DFT results

formula & symmetry & theory & mean atomic volume [A^3/atom] & observed \\
\hline
Al$_{2}$SnO$_{5}$ & Cmcm & PBEsol & 11 & - \\
ordered Sc$_{0.2}$In$_{0.2}$Ga$_{0.2}$Al$_{0.4}$N & Cm & PBEsol & 12 & - \\
TiW & P21/m & r2SCAN & 16 & - \\
SnPtS$_{4}$ & C2/m & PET-MAD-S 1.6+D3(BJ) (machine-learned potential) & 21 & - \\
WMo$_{2}$C$_{3}$ & P-6m2 & PET-OMat-S (machine-learned potential) & 10 & - \\
Cd6Zn4S6TeSe3 & P1 & PET-OMAD-S (machine-learned potential) & 24 & - \\
zircon-type BTaO$_{4}$ & - & SevenNet-0 (machine-learned potential) & 9 & volume 8.82 Å³/atom (diffraction) \\
Nb$_{3}$AlCN$_{3}$ & Pmm2 & r2SCAN & 10 & - \\
NiAs-type AuSn & - & MACE-MPA-0 (machine-learned potential) & 24 & volume 22.35 Å³/atom (diffraction) \\
AuGa & C2 & PBEsol & 19 & AuGa (Pnma): volume 17.14 Å³/atom (diffraction) \\
ordered Cd$_{0.6}$Hg$_{0.4}$S$_{0.2}$Te$_{0.8}$ & Cm & PET-MAD-S 1.6 (machine-learned potential) & 33 & - \\
HfNBr & Pmmn & optB88-vdW & 21 & volume 21.12 Å³/atom (diffraction) \\